Calculations on Fe5MoGe2 (space group P-4m2) with DFT-r2SCAN yield a volume of 13.0 Å³ per atom.
With HSEsol, we obtain for manganese aluminum (MnAl) (space group P4/mmm) (remark: doubtful) a volume of 14.5 Å³ per atom.
When unstrained SrRuO3 (Pnma) is measured, the volume is 12.08 Å³/atom (diffraction). Calculations on tetragonal perovskite SRO (space group I4/mcm) (biaxial ε∥ = +1%, (110) plane) with DFT-PBEsol yield a volume of 12.0 Å³ per atom.
With DFT-PBEsol, we obtain for La2AlPtGe2 (space group Pc) a volume of 22.7 Å³ per atom.
With HSEsol+SOC, we obtain for hexagonal Laves phase zirconium dialuminide a volume of 17.3 Å³ per atom.
Calculations on TaTi2AlB8 (space group P6/mmm) with AM05 yield a volume of 8.6 Å³ per atom.
Calculations on YAuZnAl2 (space group I4mm) with PET-MAD-S 1.6 (machine-learned potential) yield a volume of 19.0 Å³ per atom.
With DFT-r2SCAN, we obtain for ScGeO (space group P4/nmm) a volume of 14.3 Å³ per atom.
Calculations on Sc2AuIn (space group P4/mmm) (2 GPa) with BLYP yield a volume of 21.6 Å³ per atom.
In the lab, GaAs (F-43m) shows a volume of 22.59 Å³/atom (diffraction). Calculations on cubic gallium(III) arsenide with rSCAN yield a volume of 22.7 Å³ per atom.
With DFT-PBEsol, we obtain for KNa2BiBr6 (space group R3) a volume of 33.3 Å³ per atom.
Calculations on KRbS (space group P6_3/mmc) with DFT-PBEsol yield a volume of 30.2 Å³ per atom.
Calculations on Ir2PtNiAl2 (space group P4mm) with DFT-PBEsol yield a volume of 13.2 Å³ per atom.
Calculations on CsCaSbBr6 (space group P312) with MS-PBEl yield a volume of 45.8 Å³ per atom.
With DFT-r2SCAN, we obtain for RuIn3 (space group P4_2/mnm) a volume of 22.5 Å³ per atom.
With DFT-r2SCAN, we obtain for Y2GaSi2 (space group P4/mbm) a volume of 20.6 Å³ per atom.
With r²SCAN+SOC, we obtain for Cd2ZnSe3 (space group P3m1) a volume of 26.7 Å³ per atom.
Calculations on ordered Ge0.5Sn0.5O2 (space group P2/c) with DFT-PBEsol yield a volume of 10.5 Å³ per atom.
With MACE-MPA-0 (machine-learned potential), we obtain for In4Sb3Bi (space group P-43m) a volume of 36.9 Å³ per atom.
As measured, unstrained SrO (Fm-3m) has a volume of 14.99 Å³/atom (diffraction). Calculations on B1 strontia (biaxial ε∥ = -2.4%, (110) plane) with DFT-PBEsol yield a volume of 16.4 Å³ per atom.
With SevenNet-l3i5 (machine-learned potential), we obtain for LiRu (space group P-6m2) a volume of 14.1 Å³ per atom.
With SCAN, we obtain for Mo6GaGe (space group Pm-3) a volume of 14.9 Å³ per atom.
Calculations on Ta4N3 (space group I4/mmm) (uniaxial [001] strain of +2.4%) with DFT-HSE06 yield a volume of 11.8 Å³ per atom.
With N12, we obtain for Ag7Sn (space group Fm-3m) (biaxial ε∥ = +1.5%, (111) plane) a volume of 18.1 Å³ per atom.